First-principles data

HSE06 run on SrZn2F6(010) surface (C2/m, #12), slab thickness = 8.0 Å finished: calculated band gap = 6.77 eV
HSE06 run on BaAgZn2 (R3m, #160) finished: calculated band gap = 0.00 eV
PBEsol run on Nb4CrN5(100) surface (I4/m, #87), slab thickness = 10.3 Å finished: calculated band gap = 0.00 eV
HSE06 run on Mo3Ag(010) surface (Cmmm, #65), slab thickness = 8.7 Å finished: calculated band gap = 0.00 eV
HSE06 run on GaAl3InBP6 (Cm, #8) finished: calculated band gap = 1.55 eV
HSE06 run on Ti3TaGa2C2 (P3m1, #156) finished: calculated band gap = 0.00 eV
TM run on In3Ga2P4Sb(010) surface (Cm, #8), slab thickness = 6.2 Å finished: calculated band gap = 0.54 eV
rev-vdW-DF2 run on V4SnC2Se(11-20) surface (P-6m2, #187), slab thickness = 4.6 Å finished: calculated band gap = 0.00 eV
HSE06 run on CaPb2Te3(010) surface (Immm, #71), slab thickness = 6.4 Å finished: calculated band gap = 1.92 eV
HSE06 run on BaMg2P2O8 (P-3) finished: calculated band gap = 6.68 eV
M05 run on TaGaOBr2Cl2 (P1, #1) finished: calculated band gap = 3.44 eV
r2SCAN run on Sc3GaO, (110) thin film, thickness: approx. 13 Å, indexing: ordered cell, substitution: Bi for outermost Sc finished: calculated band gap = 0.00 eV
HISS+SOC run on Sb6S4Te5 (C2/m), sheet, 2 layers finished: calculated band gap = 0.84 eV
AM05 run on hexagonal GeO2(10-11) surface, slab thickness = 10.3 Å finished: calculated band gap = 0.92 eV; vs measured: bulk GeO2 (hexagonal, quartz type, P3121): band gap = 6.6 eV
rVV10 run on In2S3 (Cmc21), sheet, 1 layer finished: calculated band gap = 1.60 eV; vs measured: bulk In2S3 (I41/amd): band gap = 2.12 eV (powder, optical characterisation)
HSE06 run on BaMg2Bi2 (I4/mmm, #139) finished: calculated band gap = 0.56 eV
HSE06 run on Y3AgZn2 (P4/mmm), (110) surface, 7.5 Å film finished: calculated band gap = 0.00 eV
HSE06 run on ScZn2(11-20) surface (P6/mmm, #191), slab thickness = 6.4 Å finished: calculated band gap = 0.00 eV
LDA run on Pt4Cu(110) surface (I4/m, #87), slab thickness = 8.6 Å finished: calculated band gap = 0.00 eV
r2SCAN run on TaCo2NiSi5(11-20) surface (P3m1, #156), slab thickness = 7.6 Å finished: calculated band gap = 0.00 eV
LDA run on AgInSTe(010) surface (Cc, #9), slab thickness = 13.0 Å finished: calculated band gap = 0.98 eV
WC+SOC run on TiMo3(010) surface (Cmmm, #65), slab thickness = 11.2 Å finished: calculated band gap = 0.00 eV
HSEsol run on Rb2K2LiAgAs2 (P-1, #2) finished: calculated band gap = 1.58 eV
r2SCAN+D3(BJ) run on CdPSe2S (C2/m), sheet, 2 layers finished: calculated band gap = 1.92 eV
PBEsol run on CaNi2Cu4(100) surface (I4/mmm, #139), slab thickness = 9.3 Å finished: calculated band gap = 0.00 eV
r2SCAN run on ScRhAs(001) surface (Pnma, #62), slab thickness = 15.0 Å finished: calculated band gap = 0.00 eV
PBEsol+DMFT run on ZrRu3C (R-3m) finished: calculated band gap = 0.00 eV
HISS run on MgLa2Zn(110) surface (P4/mmm, #123), slab thickness = 5.3 Å finished: calculated band gap = 0.00 eV
WC run on FeGa2Al6(10-10) surface (P-62m, #189), slab thickness = 6.1 Å finished: calculated band gap = 0.00 eV
HSE06 run on Ti2CoIn(100) surface (C2/m, #12), slab thickness = 12.3 Å finished: calculated band gap = 0.00 eV
r2SCAN+D3(BJ) run on K3BP2(110) surface (C2/c, #15), slab thickness = 18.5 Å finished: calculated band gap = 1.86 eV
HSE06 run on YAu4Sn (P4/mmm, #123) finished: calculated band gap = 0.00 eV